Computed values

According to DFT-PBEsol, NbRuN2 (P-6) (at 6 gigapascals) has a lattice constant a of 5.080 Å, a lattice constant c of 5.679 Å, a density of 8.712 g/cm³, a mean distance to the nearest neighbour of 2.002 Å, a shortest distance from Nb to its first shell of neighbours of 2.115 Å and a longest distance from Nb to its first shell of neighbours of 2.141 Å.
At the DFT-PBEsol level, Mn2Fe3 (Fmmm) (-1.2% biaxial strain parallel to (001)) shows a density of states within about 0.2 eV of the Fermi level of 1.272 states/eV per atom, a spin polarisation near the Fermi level of 41.97 %, a largest spin moment on one atom of 2.005 μB, an energy relative to the unstrained cell of 4.714 meV/atom and a mean in-plane stress, positive in tension of -6.262 GPa.
At the WC level, Zn2HgSeTe2 (P3m1) (remark: doubtful) shows a shear modulus (Hill average) of 14.94 GPa, a Young's modulus (Hill average) of 40.81 GPa, an elastic constant C11 of 72.24 GPa, an elastic constant C12 of 42.64 GPa, an elastic constant C13 of 35.58 GPa and an elastic constant C33 of 84.99 GPa.
At the DFT-PBEsol level, rutile GeO2 (P42/mnm) (-1% biaxial strain in the (001) plane) shows a static dielectric constant of 13.4. Experiment gives unstrained GeO2 (P42/mnm) a static permittivity of 14.5 (single crystal, in the basal plane, infrared reflectance).